Simulation summary

cubic LiLuNiPb (F4̄3m, No. 216), +1.5% biaxial strain in the (001) plane, other dimensions held by r2SCAN (remark: doubtful) -> conduction-band effective mass 0.63 m₀
tetragonal Pd₅Ag₂Te (I4mm, No. 107) by optB86b-vdW -> average DOS within approximately ±0.2 eV of the Fermi level 0.495 states/eV per atom
Ag2Cu5 (C2/c) by PBEsol -> average DOS within approximately ±0.4 eV of the Fermi level 0.309 states/eV per atom
orthorhombic Cd₄Zn₄Se₇Te (Pmm2, No. 25) by LDA -> computed band gap E_g 0.56 eV
Co6CuAg (Pmm2) by r2SCAN+rVV10 -> magnetic moment 1.42 μB per atom
Mg2Cd5STe6 (Cm), -1% uniaxial strain along [010] by r2SCAN -> computed band gap E_g 1.35 eV
InNbO4 (P2/c), +1.5% uniaxial strain along [010], other dimensions held by r2SCAN (remark: doubtful) -> m_h* (harmonic average over directions) 2.030 m₀
Ca3HfMn2O9 (P-3m1) by HSE06 -> computed band gap E_g 3.42 eV
rhombohedral Lu₂C (R3̄m, No. 166), on the lattice of Y2C by r2SCAN -> average DOS within approximately ±0.2 eV of the Fermi level 0.590 states/eV per atom, mean magnitude of the group velocity on the Fermi surface 2.410 10⁵ m/s, Hill shear modulus 33.93 GPa, E_Hill 81.74 GPa, c11 147.4 GPa, c12 29.38 GPa
Mg2SiGeP2As2 (C2), C2 order with 50% unlike pairs by M05-2X -> computed band gap E_g 3.92 eV
tetragonal Fe₂ZrGe₂ (I4/mmm, No. 139) by r2SCAN -> average DOS within approximately ±0.2 eV of the Fermi level 0.567 states/eV per atom, spin polarization ratio near the Fermi energy -42.81 %, largest atomic spin magnetic moment 2.458 μ_B
Ni3Sb4 (C2/m), at 7.5 GPa by r2SCAN -> longest Sb bond length in the first coordination shell 2.824 Å, relative volume variation -6.171 %
monoclinic In₆S₇ (hexaindium heptasulfide) (P2₁/m, No. 11), -1.5% biaxial strain in the (010) plane by PBEsol -> V/N 22.1 Å³ per atom; vs experimental value: unstrained In6S7 (P21/m): volume = 22.86 Å³/atom (diffraction)
trigonal Pt₃Ir₂Co₅ (P3m1, No. 156) by PBEsol -> computed band gap E_g 0.00 eV
hexagonal PrPtPdIn (P6₃mc, No. 186) by MS-PBEl -> magnetic moment 0.56 μB per atom
SrMgZn2In2 (P-3m1) by PBEsol -> compression modulus 47 GPa
triclinic C₆H₈B₂O₄ (P1̄, No. 2), -1.2% biaxial strain in the (010) plane by N12-SX (remark: doubtful) -> m_h* (harmonic average over directions) 1.626 m₀
orthorhombic PtNO₂F₆ (Cmmm, No. 65), +1.6% uniaxial strain along [010] by r2SCAN+D3(BJ) -> longest F bond length in the first coordination shell 1.911 Å, average strain perpendicular to the loading direction -0.530 %
PbZn2SnS4 (Pmmm) by PET-MAD-S 1.6 (machine-learned potential) (remark: without LO-TO splitting) -> highest phonon wavenumber at q = 0 (without LO–TO splitting) 273 cm-1
argyrodite Li₆PO₅Br by PBEsol -> Hill shear modulus 34.25 GPa, E_Hill 87.14 GPa, c11 105.0 GPa, c12 43.14 GPa, c44 36.64 GPa
rhombohedral Sc₃S₂ (R3̄m, No. 166), -3% biaxial strain in the (10-10) plane by r2SCAN -> unit-cell parameter a 3.630 Å, c lattice constant 25.57 Å, ρ_calc 3.493 g/cm³, mean nearest-neighbour (NN) spacing 2.552 Å, d_min(Sc–first shell) 2.549 Å, longest Sc bond length in the first coordination shell 2.580 Å
triclinic PdO₂F₂ (P1̄, No. 2), +2.4% biaxial strain in the (100) plane by HSE06+D3(BJ) -> computed lowest direct band-gap energy E_dir 2.129 eV
BaGe2Te3 (P-3m1) by HSE06 -> V/N 31.7 Å³ per atom
Mo₃AlC₂ MAX phase by SOGGA -> computed band gap E_g 0.00 eV